{"formula": "MoSSe", "sg": "P-3m1", "xc": "HSEsol", "theoretical VBM–CBM gap [eV]": 1.1, "measured": "MoSSe (P3m1): optical gap = 1.68 eV (film, 1 layer, photoluminescence)"}
{"formula": "TiSi3C4", "sg": "P3m1", "case": "at 1.5 GPa", "xc": "GGA-PBE", "theoretical minimum direct band gap [eV]": 1.427}